compound	symmetry	case	method	result	expt.
Zn3SSeTe	P3m1, trigonal	under biaxial strain of -1.5% in the (0001) plane	MACE-MPA-0 (machine-learned potential)	volume 24.0 Å³ per atom	-
SrZrO3	Imma	-1.6% biaxial strain in the (001) plane	rigid-ion Morse (force field)	volume 13.8 Å³ per atom	unstrained SrZrO3 (Pnma): volume = 13.79 Å³/atom (diffraction)
MgO	Fm-3m	+1% biaxial strain in the (001) plane	GW (G0W0@PBE)	computed band gap 7.03 eV	unstrained MgO (rocksalt, Fm-3m): band gap = 7.5 eV (direct)
BaSnO2S	P4/mmm, tetragonal	under 2 GPa pressure	CHGNet 0.3.0 (machine-learned potential)	volume 18.2 Å³ per atom	-
TaWCo6	P4/mmm, tetragonal	under biaxial strain of -1.2% in the (001) plane	EAM (force field)	energy relative to the unstrained cell 0.820 meV/atom; mean in-plane stress, positive in tension -0.996 GPa	-
Nb4C3N	Pm-3m, cubic	-	RPBE	shear modulus (Hill average) 179.6 GPa; Young's modulus (Hill average) 446.5 GPa; elastic constant C11 613.4 GPa; elastic constant C12 127.2 GPa; elastic constant C44 146.4 GPa	-
MgTiO3	P4mm	at 2.5 GPa	HSE06	computed smallest direct gap 4.967 eV	MgTiO3 (geikielite, R-3) at ambient pressure: band gap = 3.7 eV
cubic perovskite SrTaO3	Pm-3m, cubic	-	MACE-MPA-0 (machine-learned potential)	lowest optical phonon at the zone centre (negative if imaginary) 69.54 cm⁻¹	-